DFT results

[PBEsol] MnP-type PdSi [Pnma], at 3 GPa: Debye characteristic temperature from elastic data = 413.9 K
[rev-vdW-DF2] VTi2SSe5 [P3m1], +4.5% shear strain between [11-20] and [1-100]: mean NN distance = 2.486 Å, shortest S nearest-neighbour distance = 2.356 Å, d_max from S to its first coordination shell = 2.392 Å
[r2SCAN+rVV10] SnGeTe3 [P-31m], -2% biaxial strain in the (0001) plane: unit cell dimension a = 7.022 Å, unit-cell parameter c = 7.310 Å, theoretical density = 6.109 g/cc, mean NN distance = 2.644 Å, shortest Sn nearest-neighbour distance = 3.064 Å, d_max from Sn to its first coordination shell = 3.064 Å
[r2SCAN] Ga4NiCo2Y [R-3m], -1% uniaxial strain along [0001]: volume per atom = 14.8 A^3/atom
[PBEsol] Pd4AuSc [F-43m], on the lattice of ErAuPd4: isotropic shear modulus μ (Hill approximation) = 56.87 GPa, Hill-averaged Young's modulus = 149.7 GPa, c11 = 197.4 GPa, c12 = 105.2 GPa, c44 = 65.47 GPa, Hill-averaged Poisson ratio = 0.316
[r2SCAN] wilkmanite (Ni3Se4) [C2/m]: theoretical density = 7.021 g/cc, mean NN distance = 2.412 Å, unit cell dimension a = 12.07 Å, unit cell dimension b = 3.626 Å, unit-cell parameter c = 6.147 Å, ∠(a, c) of the conventional cell = 120.1 deg [experiment: density 6.88 g/cm³ (wilkmanite), a = 12.15 Å (powder, diffraction, on the paper's own axes)]
[PBEsol] Al2Ga2N3P [Cm], -1% uniaxial strain along [001]: density of states within about 0.2 eV of the Fermi energy = 0.028 states/eV per atom, strain energy Es = 0.782 meV/atom, uniaxial stress σ (positive in tension) = -1.914 GPa
[PBEsol+DMFT] PdCo2GeSi2 [P4/mmm], at 6 GPa: long-time d-shell moment in the paramagnet (maximum over sites) = 0.286 Bohr magnetons, maximum equal-time d-shell moment = 1.335 Bohr magnetons, mass enhancement m*/m = 1.498
[EAM (force field)] Ti7Co [Pm-3]: B0 = 101 GPa
[HSE06] CuBaSO [Pmmm], -1.5% uniaxial strain along [001]: calculated electronic band gap = 0.00 eV
[r2SCAN] ErZrBi [P4/nmm], at 3 GPa (remark: doubtful): density of states within about 0.2 eV of the Fermi energy = 2.135 states/eV per atom
[r2SCAN] SnGeSeTe [R3m] (remark: doubtful): directional harmonic mean hole mass ⟨1/mh*⟩⁻¹ = 0.186 m_0
[HSE06] RbCdInI4Br2 [C2], +0.75% biaxial strain in the (001) plane: volume per atom = 43.5 A^3/atom
[HSE06] Al3GaP2Sb2 [Cm], +2% biaxial strain in the (001) plane: volume per atom = 25.2 A^3/atom
[PBEsol] AlCoMn [I4mm]: formation energy from the elements = -0.23 eV/atom
[PBEsol+DMFT] La2NiLiSn4 [Amm2], on the lattice of La2NiLiGe4: calculated electronic band gap = 0.00 eV
[HSE06] Li2GeCl4 [I4/mmm], on the lattice of Li2GeBr4: calculated electronic band gap = 2.60 eV
[MACE-MPA-0 (machine-learned potential)] Cd2Li2KRbTe4 [C222]: isotropic shear modulus μ (Hill approximation) = 5.21 GPa, Hill-averaged Young's modulus = 14.10 GPa, Hill-averaged Poisson ratio = 0.354, polycrystalline P-wave velocity = 2.302 km/s, shear sound speed (polycrystalline) = 1.095 km/s, Debye characteristic temperature from elastic data = 113.9 K
[PBEsol+SOC] YB12 [Fm-3m]: density of states within about 0.4 eV of the Fermi energy = 0.076 states/eV per atom
[r2SCAN+D4] Be5Cd3S4Se4 [P3m1]: directional harmonic mean hole mass ⟨1/mh*⟩⁻¹ = 0.444 m_0
[mTASK] Hf2CrRh [P4/mmm], on the lattice of Ti2CrRh: density of states within about 0.2 eV of the Fermi energy = 0.649 states/eV per atom, mean magnitude of the group velocity on the Fermi surface = 3.933 10⁵ m/s
[GW (G0W0@PBE)] AlB5N6 [P3m1], -2.4% biaxial strain in the (10-10) plane: calculated electronic band gap = 4.94 eV
[N12-SX] Hf2ScLiO6 [R3], on the lattice of LiScPb2O6 (remark: doubtful): directional harmonic mean hole mass ⟨1/mh*⟩⁻¹ = 3.081 m_0
[PBEsol] CuPtCo2O4 [P2/c] (remark: doubtful: two programs disagree under PBEsol): density of states within about 0.4 eV of the Fermi energy = 0.553 states/eV per atom
[B3LYP] C17H15NO4 [P1]: calculated minimum direct band gap = 3.701 eV
[r2SCAN] Al6Cu2CoIr [P3m1]: volume per atom = 14.6 A^3/atom
[HISS] ZnCr8Nb3 [P3m1]: density of states within about 0.4 eV of the Fermi energy = 0.530 states/eV per atom
[MACE-MPA-0 (machine-learned potential)] WRhNi2 [I4/mmm], -1% biaxial strain in the (100) plane: volume per atom = 12.9 A^3/atom
[MACE-MPA-0 (machine-learned potential)] V2Hf2C3 [R3m]: lowest q = 0 optical phonon frequency ν_opt (minus sign if imaginary) = 98.26 cm⁻¹
[HSE06] VSn2S4Se2 [C2/m] (remark: doubtful: it includes the strain energy of another functional's geometry): formation energy from the elements = -0.50 eV/atom
[PBEsol] SnInAg2 [P2_1/m]: density of states within about 0.4 eV of the Fermi energy = 0.359 states/eV per atom
[SOGGA] Ni5Ti [F-43m]: calculated electronic band gap = 0.00 eV